Computed values

Calculations on Na2LiSbSe4 in I-4 with PBEsol (remark: doubtful: it relaxed to a cell whose proportions differ from the given one's by over 8%) yield an extinction coefficient at 193 nm of 1.687.
Calculations on MgCd3S3Se in #47 (biaxially strained by +1.5% in the (100) plane) with r2SCAN+rVV10 yield a theoretical E_gap of 0.26 eV.
With PBEsol, we obtain for RbCrTeO6 in #149 (P = 5 GPa) an average volume per atom of 14.2 Å^3/atom.
With PBEsol, we obtain for Pd5Mg in #12 a lowest zone-centre optic mode frequency (negative when imaginary) of 106.2 1/cm.
Calculations on InNbP2O8 in #12 with r2SCAN (remark: doubtful) yield a conduction-band effective mass of 1.32 m_e.
With BEEF-vdW, we obtain for hcp Kr (P = 1.5 GPa) a theoretical E_gap of 7.46 eV. Experiment gives Kr (solid, Fm-3m) at ambient pressure a band gap of 11.7 eV (from Wannier series limit, n=2 and 3 lines, optical exciton series).
With CHGNet 0.3.0 (machine-learned potential), we obtain for Sr2La2ZnW2O12 in #148 an average volume per atom of 13.5 Å^3/atom.
With PBEsol, we obtain for Ni2AgSb in #123 a DOS within ~0.2 eV of EF of 0.692 states/eV per atom, an average electron speed at the Fermi level of 4.239 10⁵ m/s, a Voigt–Reuss–Hill shear modulus of 35.60 GPa, a polycrystalline Young's modulus (Hill) of 99.07 GPa, an elastic stiffness constant C11 of 228.9 GPa and an elastic stiffness constant C12 of 82.90 GPa.
Calculations on SO2 in #135 with PET-OMAD-S+D3(BJ) (machine-learned potential) yield an average volume per atom of 13.8 Å^3/atom. Experimentally, SO2 (Aea2) has a volume of 18.45 Å³/atom (143 K, diffraction).
With HSE06, we obtain for NbMnGa in #194 a magnetic moment per atom of 0.89 Bohr magnetons per atom.
Calculations on Pb4SnSe5 in #166 (P = 4.5 GPa) with HSE06 yield an average volume per atom of 26.8 Å^3/atom.
With LDA, we obtain for NbIr2Al5 in #139 a DOS within ~0.2 eV of EF of 0.136 states/eV per atom.
Calculations on W2Ni in #140 with r2SCAN yield a DOS within ~0.2 eV of EF of 0.975 states/eV per atom.
With r2SCAN, we obtain for In4N3P in Cm a ρ_calc of 6.193 g/cm3, an average nearest-neighbor distance of 2.219 Å, a unit-cell parameter a of 12.01 Å, a unit-cell edge length b of 7.387 Å, a cell length c of 8.788 Å and a lattice angle β of the conventional cell of 132.9 °.
With r2SCAN, we obtain for Li4CoSn2S7 in C2 a conduction-band effective mass of 1.36 m_e.
With rev-vdW-DF2, we obtain for SnSe2 in #205 an enthalpy of formation of -0.15 eV per atom. Experimentally, SnSe2 (P-3m1) has a formation enthalpy of -124.7 kJ/mol (298 K).